InGa4AlSb6 (Cm), (001)-plane biaxial strain: +3%
functional: r2SCAN
energy relative to the unstrained cell: 15.20 meV/atom
mean in-plane stress, positive in tension: 2.622 GPa

LiRuIn2 (Fm-3m), +3% biaxial strain in the (110) plane
functional: PBE
volume: 18.3 Å³/atom
experimental value: unstrained LiRuIn2 (Fm-3m): volume 16.69 Å³/atom (diffraction)

CdSeMoO6, sheet, -1.5% biaxial strain in its plane
functional: HSE06@PBE
calculated smallest direct gap: 5.062 eV

BaCaNb2O6 (P4/mmm)
functional: MACE-MPA-0 (machine-learned potential)
energy of formation: -2.86 eV/atom